Computed values

Compound; Symmetry; Case; Method; Remark; Result; measured
monoclinic Al2Cu; #12; Cu_Al (q = 0) (next to 6 Al and 6 Cu), 36-atom supercell; PBE; doubtful; electronic DOS in a window of about ±0.4 eV centered on the Fermi energy 0.345 states/eV per atom; -
monoclinic Mg3Sb2; #12; -; PET-MAD-S 1.6 (machine-learned potential); -; V/N 26.1 Å^3/atom; Mg3Sb2 (P-3m1): volume = 26.18 Å³/atom (diffraction)
rhombohedral CrBr3; #148; -; LDA; -; calculated bandgap energy 1.17 eV; optical gap = 1.68 eV (4.2 K, optical absorption)
monoclinic Ba3Pb7Ge2; #12; -; r²SCAN; -; formation energy -0.43 eV per atom; -
KRbSn2O3; R-3m; neutral K vacancy, 28-atom cell, from the pure elements; PBEsol; -; formation energy E_f 2.57 eV; -
hexagonal NbWS4; #187; -; TPSS; doubtful; electronic DOS in a window of about ±0.4 eV centered on the Fermi energy 0.356 states/eV per atom; -
corundum-type In2O3; #167; (0001)-oriented surface, thickness t = 9.7 Å; HSE06@PBE; -; VBM depth below vacuum 7.48 eV; In2O3 (Ia-3): ionisation energy = 8.15 eV
W2S3Te; Pmc21; sheet, 1 layer; LDA+SOC; doubtful; VBM depth below vacuum 4.92 eV; -
triclinic Te7Se5; #1; -; PBE+D3; doubtful: it includes the strain energy of another functional's geometry; formation energy 0.02 eV per atom; -
L11 PtCu; -; (10-10)-oriented surface, thickness t = 6.3 Å; PBEsol; doubtful: it includes the strain energy of another functional's geometry; surface formation energy 2.14 J/m2; -
Ti2CuAl; Pmmm; (110) surface, 7.0 Å film; PBE; -; work function 4.27 eV; -
cristobalite-type GeO2; #92; N_O, sublattice concentration 1/16; PBEsol; -; "lattice constant a 4.996 Å; c 7.165 Å; avg. dopant–NN distance (2 neighbors) 1.841 Å; volume change per atom 0.187 %"; -
half-Heusler TiPtSn; -; Pt_Ti (q = 0), vs. pure elements, 24 atoms/cell; PBE; doubtful: it includes the strain energy of another functional's geometry; formation energy E_f 3.26 eV; -
ordered Zr0.5Ti0.5S3; -; sheet; HSE06; doubtful: it includes the strain energy of another functional's geometry; enthalpy of mixing from the two-dimensional end members TiS3 and ZrS3 of the same structure type 17.76 meV atom⁻¹; -
NiRu; P4/mmm; (110) surface, 9.0 Å film; RPBE; doubtful: it includes the strain energy of another functional's geometry; surface formation energy 2.40 J/m2; -
Si3N4; -; (0001) film, about 7 Å thick; HSE06@PBE; -; calculated bandgap energy 3.35 eV; -
Cs2LiCl3; P21/m; Te substituting for Cl (7-fold site), 1 in 12; MACE-MPA-0 (machine-learned potential); -; ΔE_sub 3.27 eV; -
SnSeTe; -; sheet; PBEsol; doubtful; work function 5.31 eV; -
Ag2CdSn; P21/m; -; PBE; -; electronic DOS in a window of about ±0.2 eV centered on the Fermi energy 0.349 states/eV per atom; -
WMoC; Pna21; (010) surface, 12.2 Å film; PBEsol; -; calculated bandgap energy 0.00 eV; -
ordered PtGe0.5Si0.5; -; (001) film, thickness ≈ 7 Å, indices referred to the ordered cell; AM05; -; calculated bandgap energy 0.00 eV; -
beta-brass (CuZn); #221; (110)-oriented surface, thickness t = 10.5 Å; PBE; -; "mean distance to the closest neighbouring atom 2.547 Å; slab thickness between the outermost nuclei 8.639 Å; shortest interatomic contact 2.522 Å"; -
Sm; P63/mmc; (0001) surface, 6.1 Å film; PBE; -; "mean distance to the closest neighbouring atom 3.678 Å; slab thickness between the outermost nuclei 2.946 Å; shortest interatomic contact 3.678 Å"; -
orthorhombic ordered Zr0.5Ti0.5Si2; #22; (110)-oriented surface, thickness t = 4.3 Å; LDA; doubtful; electronic DOS in a window of about ±0.2 eV centered on the Fermi energy 0.466 states/eV per atom; -